1. Ti3Pt2NiSi3 in Imm2: HSE V/N 15.8 Å3/atom
2. Cr4N in Pm-3m, no. 221: MS-PBEl V/N 10.6 Å3/atom
3. MoZrSe4 in P2/m, no. 10: rev-vdW-DF2 V/N 22.0 Å3/atom
4. AgCoW2 in Pmm2, no. 25, under 2 GPa: MACE-MPA-0 (machine-learned potential) V/N 14.7 Å3/atom
5. InPd4Ni in Cmmm, no. 65, under 6 GPa: GGA-PBEsol V/N 14.2 Å3/atom
6. C2F4 in P21/c, at 4 GPa: rev-vdW-DF2 V/N 10.3 Å3/atom
7. ZnPt3La4 in Pmm2, no. 25: r²SCAN V/N 25.8 Å3/atom
8. Fe2YLaCGe2 in Cm, no. 8, [100] axis strained uniaxially by -0.5%: r²SCAN V/N 17.1 Å3/atom
9. Au3FeTi4 in P4/mmm, no. 123, (110) in-plane biaxial strain of +0.75%: r²SCAN V/N 15.9 Å3/atom
10. ZnAl5Ag12 in P-62m, no. 189: HSE V/N 16.7 Å3/atom
11. MnIn4CuSe8 in R3m, no. 160: HSE V/N 24.8 Å3/atom
12. C3H12GaN in R3m, at 6 GPa: PET-MAD-S 1.6+D3(BJ) (machine-learned potential) V/N 7.1 Å3/atom; vs observed: C3H12GaN (R3m) at ambient pressure: volume 9.78 Å³/atom (150 K, diffraction)
13. AlMnSi in Pnma, no. 62: HSE V/N 11.7 Å3/atom
14. wurtzite InSb in P63mc: r²SCAN V/N 35.2 Å3/atom; vs observed: InSb (F-43m): volume 33.98 Å³/atom (diffraction)
15. Fe3Ta2Zr in P4/mmm, no. 123, (001) in-plane biaxial strain of -1.2%: AM05 V/N 14.2 Å3/atom
16. TaAs in I41md, -1% uniaxial strain along [100]: optPBE-vdW V/N 17.8 Å3/atom
17. SrMgZnF6 in P312: GGA-PBEsol V/N 13.9 Å3/atom
18. Ni4CoPd in Pmmm, no. 47: MACE-MPA-0 (machine-learned potential) V/N 11.8 Å3/atom
19. calcium dioxide (CaO2) in I4/mmm, no. 139, under 12 GPa: SevenNet-0 (machine-learned potential) V/N 11.0 Å3/atom
20. Al9NiRu2Ti4 in P4mm, no. 99, [001] axis strained uniaxially by +1%: HISS V/N 14.6 Å3/atom
21. Ta4Mo3Ir in Pmmm, +1.6% biaxial strain in the (001) plane: r²SCAN V/N 16.7 Å3/atom
22. elemental fluorine (F) in R-3m, no. 166: r2SCAN+D3(BJ) (remark: doubtful: two programs disagree under rVV10) V/N 14.4 Å3/atom
23. CuNiCo2 in P2_1/m, no. 11, [100] axis strained uniaxially by -1.5%: GGA-PBEsol V/N 10.5 Å3/atom
24. Nb3ScC2P2 in P3m1, no. 156, [1-100] axis strained uniaxially by +1%: HSE V/N 13.8 Å3/atom